Calculated properties

Q: What does DFT (r2SCAN) give for rock-salt ZnO (Fm-3m) (-1.5% uniaxial strain along [111])?
A: The atomic volume is 9.7 A^3/atom.
Experimentally, unstrained ZnO (P63mc) has a volume of 11.80 Å³/atom (diffraction).